Task: estimate the SOGGA11 result for CdSnP$_2$ chalcopyrite.
Answer: calculated widest DOS gap near the Fermi level E$_F$ 0.424 eV and calculated energy separation between the highest filled and lowest empty states 0.424 eV
As measured, it has a band gap of 1.17 eV.

Q: What does hybrid DFT (HSE06) give for a neutral S vacancy defect (2-fold site) in PtGeS$_2$Se (C2/m) (supercell of 30 atoms) (remark: doubtful)?
A: The calculated widest DOS gap near the Fermi level E$_F$ is 0.896 eV.

Q: What does r2SCAN+D3(BJ)-ATM give for Na substituting for Ga (site 2 of 2) in monoclinic Ga2S3 (Cc) (1 in 12)?
A: The calculated widest DOS gap near the Fermi level E$_F$ is 1.707 eV and the calculated energy separation between the highest filled and lowest empty states is 1.707 eV.
As measured, undoped Ga2S3 (Cc) has a band gap of 2.8 eV.

Task: estimate the hybrid DFT (HSE06) result for Br substituting for S (5-fold site) in CsLiMgS2 (C2/m) (1 in 12).
Answer: calculated widest DOS gap near the Fermi level E$_F$ 4.048 eV and calculated energy separation between the highest filled and lowest empty states 0.000 eV

Task: estimate the DFT (r2SCAN) result for a two-dimensional (2D) nanosheet of Hf$_2$SnS$_5$Se.
Answer: calculated widest DOS gap near the Fermi level E$_F$ 1.141 eV and calculated energy separation between the highest filled and lowest empty states 1.141 eV

Task: estimate the DFT (PBEsol) result for a neutral B-on-P antisite defect in B$_4$P$_2$AsSb (P$\bar{4}$m2) (supercell of 32 atoms).
Answer: calculated widest DOS gap near the Fermi level E$_F$ 0.233 eV and calculated energy separation between the highest filled and lowest empty states 0.000 eV

Task: estimate the DFT (PBEsol) result for Ga on the Zn site in CuZn$_2$P$_2$O$_8$ (P$\bar{1}$) (substitution level 1/4).
Answer: calculated widest DOS gap near the Fermi level E$_F$ 1.654 eV and calculated energy separation between the highest filled and lowest empty states 0.000 eV

Task: estimate the hybrid DFT (HSE06) result for Br on the Se site (site 2 of 3) in ZnIn$_2$SSe$_3$ (P1) (substitution level 1/15).
Answer: calculated widest DOS gap near the Fermi level E$_F$ 1.905 eV and calculated energy separation between the highest filled and lowest empty states 0.000 eV